First-principles data

Task: estimate the PBEsol+SOC result for monoclinic Zr2Co2NiPd (space group C2/m).
Answer: D(E) averaged from about 0.2 eV below to about 0.2 eV above EF 1.183 states/eV per atom

Task: estimate the GGA-PBEsol result for ZrVN (space group P3m1).
Answer: average volume per atom 13.0 Å^3/atom

Q: What does r²SCAN give for tetragonal NbZn (space group P4/mmm)?
A: The ρph(300 K) in the ab plane is 8.717 μΩ cm, the ρc (phonon-limited, 300 K) is 38.67 μΩ cm, the electron-phonon coupling constant λ is 0.400 and the mean free path of electrons at 300 K is 9.415 nm.

Q: What does r2SCAN50 give for trigonal In6NP4As (space group P3m1) (at 2 GPa)?
A: The average volume per atom is 23.0 Å^3/atom.

Measurements on K0.5Bi0.5TiO3 (alloy, P4mm) find an optical gap of 3.01 eV (ceramic, direct-gap Tauc plot, UV-visible Tauc plot).
Q: What does HSE06 give for tetragonal KBiTi2O6 (space group P4mm) (remark: doubtful: it relaxed to a cell whose proportions differ from the given one's by over 8%)?
A: The calculated band gap is 3.96 eV.

Q: What does r²SCAN give for hexagonal Hf2ZrNbN4 (space group P-6m2)?
A: The intrinsic resistivity at 300 K is 46.6 μΩ cm.

Q: What does HSE06 give for PbSi4C4Sn (space group P3m1)?
A: The D(E) averaged from about 0.2 eV below to about 0.2 eV above EF is 0.133 states/eV per atom.

Q: What does HISS give for YAP (yttrium orthoaluminate) (-0.8% biaxial strain in the (001) plane)?
A: The calculated band gap is 8.22 eV.

In the lab, unstrained GaAs (F-43m) shows a volume of 22.59 Å³/atom (diffraction).
Q: What does BLYP give for zinc-blende GaAs (space group F-43m) (+4.5% uniaxial strain along [001])?
A: The average volume per atom is 26.1 Å^3/atom.

Task: estimate the GGA-PBEsol result for Hf3NbN4 (space group I4/mmm).
Answer: bulk modulus B 294 GPa

Q: What does PET-OMAD-S (machine-learned potential) give for hexagonal AuZnIn2 (space group P63/mmc)?
A: The elastic stiffness constant C11 is 78.89 GPa, the elastic stiffness constant C12 is 90.28 GPa, the elastic stiffness constant C13 is 41.24 GPa, the elastic stiffness constant C33 is 55.72 GPa and the elastic stiffness constant C44 is -4.95 GPa.

Q: What does GGA-PBEsol give for orthorhombic WMoRu3Ir3 (space group Amm2)?
A: The Debye temperature from elastic constants is 492.9 K.

Q: What does r²SCAN give for tetragonal Ti3NbC2N2 (space group P4mm)?
A: The calculated band gap is 0.00 eV.

Q: What does SevenNet-l3i5 (machine-learned potential) give for orthorhombic PdIrGeSi (space group Cmmm) (remark: doubtful: it relaxed to a cell whose proportions differ from the given one's by over 8%)?
A: The lowest optical-branch frequency at the BZ center (negative for an imaginary mode) is -40.48 cm^-1.

Task: estimate the HISS result for triclinic TlIn3H4O4 (space group P1).
Answer: calculated Eg (direct) 1.717 eV

Q: What does RS-DDH give for tetragonal CsKTe (space group P42/mmc)?
A: The calculated band gap is 3.17 eV.